Calculated properties

Calculations on L12 AlNi3 (ε_[111] = +1.6%, uniaxial) with vdW-DF2 yield a density of states within about 0.2 eV of the Fermi level of 0.964 states/eV per atom, a mean Fermi velocity of 2.301 10⁵ m/s, a spin polarisation near the Fermi level of -44.83 %, a largest spin moment on one atom of 0.244 μB, an energy relative to the unstrained cell of 2.218 meV/atom and a uniaxial stress, positive in tension of 3.672 GPa. In experiments on unstrained AlNi3 (cubic Cu3Au type (L1_2), Pm-3m), the ordered moment is 0.075 μB (for Ni, magnetisation).
With HSE06+D3, we obtain for C4H6N4O3S2 (P-1) an electron effective mass of 2.81 m_e.
With SOGGA, we obtain for Pd3Co2Fe2 (R3m) a density of states within about 0.2 eV of the Fermi level of 1.144 states/eV per atom, a spin polarisation near the Fermi level of -66.33 % and a largest spin moment on one atom of 2.792 μB.
Calculations on BiRhBaO6 (P-31m) with MACE-MPA-0 (machine-learned potential) yield a volume of 17.1 Å³/atom.